Compound, Symmetry, System, Theory, Result, experiment
trigonal Sc2InTi2N3, P3m1, -, PBEsol, phonon-limited resistivity along the most conductive direction at 300 K 46.56 μΩ·cm; maximum-to-minimum directional resistivity ratio 3.73; phonon-limited electrical resistivity at 77 K from the Ziman formula 2.88 μΩ·cm; temperature coefficient of resistivity (TCR) due to electron-phonon scattering at 300 K 0.48 % per K; Drude scattering time τ at 300 K 10.8 fs; Drude plasma frequency ωp from PBEsol 2.71 eV, -
hexagonal Na2Be2AsP, P-6m2, temperature: 300, r2SCAN, "LTC in the direction of easiest heat flow at 300 K from the phonon Boltzmann equation at the r2SCAN level 14.12 W/(m·K); mean κ_lat at 300 K with no phonon–isotope scattering (r2SCAN phonon BTE) 10.13 W/(m·K); 4ph scattering rate Γ_4ph normalised by the total rate for heat-carrying modes at 300 K (BTE with r2SCAN force constants) 23 %; phonon mean-free-path at a normalised accumulated thermal conductivity of 0.5 at 300 K (Peierls–Boltzmann equation, r²SCAN) 18.9 nm", -
defect stannite zinc indium selenide, -, -, HSE06, computed VBM–CBM gap 1.8 eV, "ZnIn2Se4 (I-42m): band gap = 1.82 eV (film, 293 K, optical absorption)"
rhombohedral ordered K0.75Na0.25F, R-3m, -, r2SCAN, net spin moment 0.0 Bohr magnetons per atom, -
hexagonal lithium chloride, P63/mmc, -, r2SCAN, average volume per atom 17 Å³ per atom, LiCl (Fm-3m): volume = 17.00 Å³/atom (diffraction)
Ni2In-type MnNiGa, -, -, r2SCAN, net spin moment 1.3 Bohr magnetons per atom, -
lanthanum dititanate pyrochlore, -, -, r2SCAN, formation energy -3.6 eV per atom, -
monoclinic chromium(III) selenide, C2/m, -, r²SCAN+rVV10, theoretical density 5.55 g/cm³; atomisation energy per atom 3.91 eV per atom; N(EF) 0.156 per eV per atom, "density = 5.8 g/cm³ (M (monoclinic, I2/m)); Cr2Se3 (phase not stated): cohesive energy = 3.47 eV per atom (heats of formation)"